Formula  Space group  Case  Method  Remark  Result  experimental value
K4IClBr2  I-4  -  r2SCAN  without LO-TO splitting  ω_max(Γ) 149 1/cm  -
Hf5Ni  P4/mmm  on the lattice of Hf5Pd  LDA  -  density of electronic states g(E) within roughly 0.2 eV on either side of the Fermi level 1.105 states/eV per atom  -
WC-type ZrS  -  +2% biaxial strain in the (10-10) plane, other dimensions held  PET-OMAD-S (machine-learned potential)  -  frequency of the lowest Γ-point optical mode (negative values denote imaginary frequencies) 291.5 1/cm  -
zinc-blende GaSb  F-43m  at 1 GPa  PET-OMAD-S (machine-learned potential)  -  polycrystalline shear modulus in the Voigt-Reuss-Hill approximation 26.15 GPa; polycrystalline Young's modulus (Hill) 67.32 GPa; elastic modulus C11 75.22 GPa; elastic modulus C12 41.48 GPa; elastic modulus C44 35.08 GPa; Poisson's ratio ν_H in the Hill approximation 0.287  GaSb (F-43m) at ambient pressure: C11 88.87 GPa (single crystal, 293 K, ultrasonic), C12 40.23 GPa (single crystal, 300 K), Poisson's ratio 0.248 (isotropic average of measured elastic constants); GaSb (cubic, F-43m) at ambient pressure: C44 43.3 GPa (298 K); GaSb (sphalerite, F-43m) at ambient pressure: Young's modulus 76 GPa; GaSb (zincblende, F-43m) at ambient pressure: shear modulus 35.4 GPa (isotropic polycrystal average)
HfTa3Ga4Sb4  I4mm  -  PET-MAD-S 1.6 (machine-learned potential)  -  polycrystalline shear modulus in the Voigt-Reuss-Hill approximation 76.68 GPa; polycrystalline Young's modulus (Hill) 185.0 GPa; elastic modulus C11 247.4 GPa; elastic modulus C12 3.05 GPa; elastic modulus C13 59.93 GPa; elastic modulus C33 205.7 GPa  -
Zr8Co2NiPd  P422  -  PBEsol  -  frequency of the lowest Γ-point optical mode (negative values denote imaginary frequencies) 77.91 1/cm  -
In4NSb2As  Pmm2  -  r2SCAN  -  formation energy from the elements 0.0 eV atom⁻¹  -
Mg7Zn  Fm-3m  -  LDA  -  formation energy from the elements 0.0 eV atom⁻¹  -
ZrPd3Si2  P6/mmm  -  PBEsol  -  formation energy from the elements -0.6 eV atom⁻¹  -
LiNbO3-type ZnTiO3  -  -4.5% uniaxial strain along [0001]  PBEsol  without LO-TO splitting  ω_max(Γ) 776 1/cm  -
SrN2  C2/c  -  r2SCAN+SOC  -  atomic volume 15 Å^3/atom  -
CaWO4  P2/c  +1.6% biaxial strain in the (100) plane, other dimensions held  r2SCAN  -  calculated E_g 3.8 eV  -